We ran HSE06 on Rh7PdZn6Te (P4mm) and found that its computed energy gap is 0.00 eV. We ran r2SCAN on Na2Ca3H2(PO4)2 (P21/c) and found that its calculated density is 2.46 g/cm³, its ΔE vs. competing phases is 65 meV per atom and its energy of cohesion is 4.93 eV/atom. We ran r2SCAN+rVV10 on In₂Se₂S (R3m, rhombohedral) and found that its K0 is 36 GPa. We ran PBEsol on Hf4TlGaPbN2 (Pmn21) (compare: mixture) and found that its V_PBEsol is 17.34 Å^3/atom and its PBEsol formation enthalpy ΔHf at 0 K is -0.953 eV/atom. We ran r2SCAN on TiTa2N3 (P63/mmc) and found that its K0 is 330 GPa. When the (010) surface of RuNbO₄ (P2₁/c, monoclinic) is calculated with r2SCAN, the specific surface energy is 1.43 J/m2. When KTh₂N₃ (P3̄m1, trigonal) is calculated with r2SCAN, the calculated density is 7.88 g/cm³ and the energy of cohesion is 5.97 eV/atom. We ran r2SCAN+rVV10 on NaGaSb₂ (P2₁/c, monoclinic) and found that its mean atomic volume is 30.3 Å^3/atom. When Mg₂Cd₂TeS₃ (Pmn2₁, orthorhombic) is calculated with HSE06, the computed min. direct gap is 2.82 eV and the computed electronic band gap Eg with SOC included is 2.71 eV. We ran r2SCAN on the (103) surface of Ni₂AlSi (P4/mmm, tetragonal) (non-spin-polarized) and found that its workfunction is 4.70 eV. When the (101) surface of YRh₂As (Pnma, orthorhombic) is calculated with r2SCAN, the adsorption energy of intact CH₄ (r²SCAN) is -0.26 eV. We ran HSE06 on ZnSnN₂ (P4̄m2, tetragonal) and found that its net magnetic moment μ is 0.00 μB per atom. We ran r2SCAN+rVV10 on Cs3Ca2Br2Cl5 (I4/mmm) and found that its computed energy gap is 5.55 eV. We ran r2SCAN on La3CO2 (P-3m1) and found that its net magnetic moment μ is 0.00 μB per atom. When schafarzikite-type ZnSb₂O₄ is calculated with r2SCAN, the static dielectric constant for point-charge screening is 10.8. We ran r2SCAN on the (101) surface of Ho2Ge2O7 (P41212) and found that its specific surface energy is 1.39 J/m2. We ran r2SCAN on SrLa₃Al₄O₁₂ (P4/mmm, tetragonal) and found that its mean atomic volume is 10.9 Å^3/atom. When KH2PO4 (Fdd2) is measured, the volume is 11.85 Å³/atom (diffraction). We ran r2SCAN on orthorhombic KH₂PO₄ and found that its mean atomic volume is 12.1 Å^3/atom. When Cd₃ZnTe₄ (P3m1, trigonal) is calculated with r2SCAN+rVV10, the rigidity modulus is 15 GPa and the modulus of elasticity in tension is 40 GPa. When the (201) surface of CaTa2O6 (Pnma) is calculated with r2SCAN, the E_vac − E_VBM is 6.26 eV. We ran the study of a defect in HSE06 (with r2SCAN+rVV10's lattice and size correction) on interstitial H in HgBeTe2 (I-42d) and found that its donor level below the CBM (HSE06) is 0.87 eV, its defect acceptor ionization energy EA − EV calculated with HSE06 is 1.04 eV, its min(ET − EV, EC − ET) for the deepest defect level in HSE06 is 0.87 eV and its HSE06 defect formation energy of interstitial hydrogen in the +1 charge state (Fermi level at the VBM, H₂ gas reservoir) is 1.09 eV. We ran rev-vdW-DF2 on InO(NO3) (P-1) and found that its calculated density is 4.02 g/cm³ and its ΔE vs. competing phases is 28 meV per atom. When LiNiSn (Pnma, orthorhombic) is calculated with r2SCAN, the net magnetic moment μ is 0.00 μB per atom. We ran r2SCAN on the (221) surface of ZrInAl2 (P4/mmm) and found that its specific surface energy is 1.02 J/m2.